DFT results

* monoclinic InSe [C2/m]: LDA (VWN) computed VBM–CBM gap 0.85 eV [lab value: InSe (phase not stated): band gap 1.23 eV (single crystal, 298 K, indirect)]
* In2GaAlN4 [I-4]: PBE+D3(BJ) computed VBM–CBM gap 0.96 eV
* SnSi7 (tin silicide) [Pm], (100) in-plane biaxial strain of +1.5%: HSE03 computed VBM–CBM gap 0.37 eV
* AuBr [I41/amd], at 4 GPa: HSE computed VBM–CBM gap 1.54 eV
* Ta3Mo3ZnGe [R3]: GGA-PBE computed VBM–CBM gap 0.00 eV
* periclase (magnesia): optB88-vdW computed VBM–CBM gap 4.40 eV [lab value: band gap 8.0 eV (rock-salt, approximate value)]
* sodium niobium oxide [R3c]: GLLB-SC computed VBM–CBM gap 5.13 eV [lab value: NaNbO3 (perovskite, Pbcm): band gap 3.3 eV]
* AuYSeTe [P3m1], P = 2 GPa: rVV10 computed VBM–CBM gap 0.00 eV
* HfZrSi2O8 [I-4m2], -4.5% (110) biaxial strain, out-of-plane dimension fixed: GGA-PBEsol computed VBM–CBM gap 5.12 eV
* CdHgSeTe [P3m1]: HSE computed VBM–CBM gap 0.23 eV
* rutile stannic oxide: PW91 computed VBM–CBM gap 0.66 eV [lab value: band gap 3.62 eV (300 K)]
* BiInGa2O6 (bismuth indium gallium oxide) [R3]: GGA-PBEsol computed VBM–CBM gap 1.60 eV
* Ba2ScNbO6 (barium scandium niobium oxide) [P4/mmm]: AM05 computed VBM–CBM gap 0.48 eV
* TiAl3-type TaPd3: rev-vdW-DF2 computed VBM–CBM gap 0.00 eV
* gamma-magnesium dihydride, initial space group Pca2_1: HSE computed VBM–CBM gap 4.73 eV
* CuPt-ordered In2SbAs [R3m], +2.4% biaxial strain in the (0001) plane, other dimensions held: GGA-PBEsol computed VBM–CBM gap 0.00 eV [lab value: InAs0.50Sb0.50 (alloy, zinc blende, F-43m): band gap 0.11 eV (film, 5 K, magneto-infrared transmission)]